Computed values

antiperovskite Sr3SnO (space group Pm-3m, cubic) / optB88-vdW / bulk modulus B0: 50 GPa
fluorite-type CoSi2 (space group Fm-3m), +2% biaxial strain in the (001) plane / DFT-PBEsol / mean density of states in a window of roughly ±0.2 eV centred on EF: 0.349 states/eV per atom / average electron speed at the Fermi level: 7.296 10⁵ m/s / E(ε) − E(0): 7.274 meV/atom / direction-averaged in-plane stress σip (positive for tension): 4.670 GPa
BaAl2 (space group P4/nmm, tetragonal) / DFT-PBE (remark: doubtful: it includes the strain energy of another functional's geometry) / formation enthalpy: -0.26 eV/atom
V6FePd (space group Pm-3) / SevenNet-l3i5 (machine-learned potential) / formation enthalpy: -0.15 eV/atom
argutite (GeO2), -1.5% (001) biaxial strain / DFT-PBE / lowest ω_opt(Γ) (< 0 if imaginary): 148.1 cm^-1 / average high-frequency dielectric constant: 4.496 / mean long-wavelength refractive index: 2.120 [measured: unstrained GeO2 (P42/mnm): electronic permittivity 4.1 (in the basal plane); unstrained GeO2 (tetragonal, rutile, P42/mnm): refractive index 2.05]
PbZnSSe (space group R3m, rhombohedral) / DFT-PBEsol / unit cell dimension a: 3.883 Å / c-axis lattice parameter: 20.07 Å / mass per unit volume: 7.291 g/cm³ / mean nearest-neighbor separation: 2.659 Å
Mg2ZrTiO6 (space group P4/mmm, tetragonal) / r²SCAN+rVV10 / bulk modulus B0: 185 GPa
Cs2SnI6 (space group Fm-3m), -1.5% uniaxial strain along [111] / DFT-PBE / unit cell dimension a: 12.02 Å / mass per unit volume: 4.386 g/cm³ / mean nearest-neighbor separation: 3.199 Å / min. I–1NN distance: 2.910 Å / maximum first-shell bond length around iodine: 2.910 Å / ⟨ε⊥⟩: 0.382 % [measured: unstrained Cs2SnI6 (Fm-3m): a = 11.653 Å (powder, diffraction)]